Computed values

Compound; Space group; System; experiment; Method; Remark; Result
Mo2SSe3; -; two-dimensional (2D) nanosheet, uniaxial strain of +3.2% parallel to the shortest primitive vector; -; Stillinger-Weber (force field); -; "strain energy 9.286 meV per atom; uniaxial membrane stress (negative in compression) 2.964 N/m"
anti-Ruddlesden–Popper Ca4As2O; I4/mmm; ε = +2% along [001], all other strain components zero; -; GGA-PBEsol; -; "average nearest-neighbor distance 2.583 Å; min. O–1NN distance 2.254 Å; maximum first-shell bond length around oxygen 2.254 Å"
tin silicide SnSi7; R3; -; -; GFN1-xTB (tight binding); -; cell volume per atom 20.5 A^3/atom
titanium vanadium tungsten nitride TiV2WN4; Pmm2; +1.6% biaxial (001) strain at constant perpendicular cell length; -; GFN1-xTB (tight binding); -; "strain energy 8.106 meV per atom; half-trace of the in-plane stress tensor (compression negative) 9.211 GPa"
alpha-alane (aluminum hydride); -; -0.8% equibiaxial strain in (0001); unstrained AlH3 (R-3c): optical gap = 3.72 eV (powder, UV-vis diffuse reflectance absorption edge); DFT-LDA; -; computed direct gap Eg,dir 2.341 eV
Mo4MnAs; P4/mcc; -; -; GGA-PBE; -; "a-axis lattice constant 5.918 Å; unit-cell parameter c 5.134 Å"
GeSb2S4; -; two-dimensional (2D) nanosheet, uniaxial strain εyy = +1.2%, y in-plane and ⊥ shortest lattice vector; -; r²SCAN+rVV10; doubtful; ionization potential (IP) 5.18 eV
tungsten disulfide; -; two-dimensional (2D) nanosheet; -; LAK; -; ionization potential (IP) 5.87 eV
titanium molybdenum chromium nitride Ti2Mo5CrN8; P3m1; +2% equibiaxial strain in (0001); -; GGA-PBE; -; "a-axis lattice constant 2.906 Å; unit-cell parameter c 22.03 Å; D_calc 7.620 g/cm³; average nearest-neighbor distance 2.150 Å; min. N–1NN distance 2.096 Å; maximum first-shell bond length around nitrogen 2.252 Å"
SnSiO4; F-43m; -; -; GGA-PBE; -; cell volume per atom 22.9 A^3/atom
Ge5SSe2Te2; Cm; -; -; GGA-PBE; doubtful: it includes the strain energy of another functional's geometry; ΔEf -0.15 eV/atom
sodium zinc oxide Na2Zn2O3; P21/c; -3.6% equibiaxial strain in (100); unstrained Na2Zn2O3 (P21/c): volume = 12.91 Å³/atom (diffraction); GGA-PBEsol; -; cell volume per atom 12.3 A^3/atom
GaIn2BN4; P3m1; -; -; GW (G0W0@PBE); -; computed bandgap energy 0.98 eV
MgZrO3; Pm-3m; -; -; GW (G0W0@PBE); -; computed direct gap Eg,dir 1.965 eV
hexagonal close-packed rhodium; -; -1% uniaxial strain parallel to [0001]; unstrained Rh (Fm-3m): volume = 13.75 Å³/atom (diffraction); PET-OMAD-S (machine-learned potential); -; cell volume per atom 13.4 A^3/atom
sodium lithium magnesium fluoride NaLiMg2F6; Amm2; -1% equibiaxial strain in (100); -; GGA-PBEsol; -; "strain energy 1.337 meV per atom; half-trace of the in-plane stress tensor (compression negative) -1.437 GPa"
Cu6Zn intermetallic; R-3m; +1.5% equibiaxial strain in (0001); -; GGA-PBE; -; DOS near EF (about ±0.2 eV) 0.286 states/eV per atom
InAlO3; Pm-3m; -; -; revTPSS; -; cell volume per atom 10.0 A^3/atom
nickel; -; -1% equibiaxial strain in (111); -; MACE-MPA-0 (machine-learned potential); -; "strain energy 3.144 meV per atom; half-trace of the in-plane stress tensor (compression negative) -4.722 GPa"
Ni2CoTeO6; R3; -1.5% equibiaxial strain in (0001); -; GGA-PBE; -; "largest local spin magnetic moment μ_spin 2.469 Bohr magnetons; strain energy 4.386 meV per atom; half-trace of the in-plane stress tensor (compression negative) -4.159 GPa"
copper; -; external pressure of 12 GPa; Cu (Fm-3m) at ambient pressure: plasma energy = 8.8 eV (Drude fit to optical data); GGA-PBEsol; -; "DOS near EF (about ±0.2 eV) 0.284 states/eV per atom; ⟨vF⟩ 11.17 10⁵ m/s; isotropically averaged Drude plasma energy 9.387 eV; bulk resistivity × MFP, directional mean 6.273 10⁻¹⁶ Ω m²"
Ge4STe3; Pm; -; -; SevenNet-l3i5 (machine-learned potential); -; compression modulus 26 GPa
Hg3Cd3S5Se; P3m1; -; -; Stillinger-Weber (force field); without LO-TO splitting; maximum zone-center phonon frequency (no LO-TO splitting) 376 cm-1
hafnium zirconium oxide HfZr3O8; P-4m2; -2.4% uniaxial strain parallel to [001]; -; GGA-PBEsol; -; cell volume per atom 10.8 A^3/atom